Calculated properties

crystal & space group & system & theory & volume [A^3/atom] & experiment \\
\hline
Ge3Si6C & Cm & -3% uniaxial strain along [001] & BEEF-vdW & 18.9 & - \\
ZrAl3-type InPd$_{3}$ & - & +2% isotropic strain within the (100) plane & DFT (PBEsol) & 15.9 & - \\
orthorhombic Lu$_{3}$LaSe$_{4}$F$_{4}$ & Imm2 & - & PET-MAD-S 1.6 (machine-learned potential) & 22.1 & - \\
hexagonal CsBeAs (cesium beryllium arsenide) & P6$_{3}$/mmc & - & vdW-DF3-opt1 & 25.7 & - \\
rhombohedral Cd$_{3}$HgZn$_{3}$Se$_{7}$ (cadmium mercury zinc selenide) & R3m & - & DFT (PBEsol) & 25.7 & - \\
D022 Pd$_{3}$Nb & I4/mmm & -0.5% isotropic strain within the (110) plane & r2SCAN-L & 15.5 & unstrained Pd3Nb (I4/mmm): volume 14.90 Å³/atom (diffraction) \\
hexagonal ordered Cs$_{0.5}$Rb$_{0.5}$Br & P-6m2 & - & r2SCAN meta-GGA & 44.9 & - \\
TiWSi4 & F222 & - & HSE12s & 13.5 & - \\
rhombohedral ordered ScSi$_{0.5}$Ge$_{0.5}$Se$_{3}$ & R3 & -4.5% isotropic strain within the (0001) plane & DFT-LDA & 21.6 & - \\
monoclinic VWGe$_{4}$ (vanadium tungsten germanide) & C2/m & - & r2SCAN meta-GGA & 14.8 & - \\
rhombohedral LiNbSe$_{3}$ (lithium niobium selenide) & R3c & - & MS-B86bl & 22.8 & - \\
tetragonal ScInBiO$_{2}$ (scandium indium bismuth oxide) & I4mm & +2.4% isotropic strain within the (001) plane & MACE-MPA-0 (machine-learned potential) & 19.0 & - \\